crystal, space group, system, functional, remark, result, measured
HfNbCN, #160, -, PBEsol, -, density of states within about 0.2 eV of the Fermi level 0.325 states/eV per atom; mean Fermi velocity 6.804 10⁵ m/s, -
beta-silicon nitride, #176, P63 starting geometry, SevenNet-l3i5 (machine-learned potential), -, energy of formation -1.14 eV per atom, "formation enthalpy = -828 kJ/mol (powder, 298.15 K, fluorine combustion calorimetry)"
CdO, F-43m, "+2% biaxial strain in the (110) plane, other dimensions held", PBEsol, -, mean distance to the nearest neighbour 2.226 Å; shortest distance from O to its first shell of neighbours 2.226 Å; longest distance from O to its first shell of neighbours 2.227 Å, -
"spinel cobalt(II,III) oxide", -, at 1.5 GPa, mBJ, -, largest spin moment on one atom 3.074 μB, "Co3O4 (normal spinel, Fd-3m) at ambient pressure: ordered moment = 3.02 μB (for Co)"
LiFeP, P4/nmm, -, PBEsol, -, density of states within about 0.2 eV of the Fermi level 0.518 states/eV per atom, -
Ti-Mo-Hf compound TiMoHf2, #225, -, revPBE, -, density of states within about 0.2 eV of the Fermi level 2.039 states/eV per atom; mean Fermi velocity 3.149 10⁵ m/s; largest spin moment on one atom 0.000 μB; spin polarisation near the Fermi level 27.46 %, -
Fe4Hf3Si6, I4/mmm, -, PBE, -, largest spin moment on one atom 0.000 μB, -
MgHfO3, Pm-3m, -, PBE, -, volume 13.5 Å³ per atom, -
titanium monosilicide, #65, uniaxial strain ε = +1% along [001], PBE, without LO-TO splitting, top optical phonon 347 cm⁻¹, -
Al2NP, #160, +3% biaxial strain parallel to (0001), PBEsol, without LO-TO splitting, top optical phonon 640 cm⁻¹, -
V2Ti2CN, #6, -, rev-vdW-DF2, -, theoretical band gap 0.00 eV, -
YSc3Ga3N7 (yttrium scandium gallium nitride), #107, keeping the YSc3In3N7 lattice, PBE, "doubtful: a control may not isolate what it is meant to, or may not be quite as described", mean distance to the nearest neighbour 2.124 Å; mean distance from the Ga site to its 6 nearest neighbours 2.244 Å, -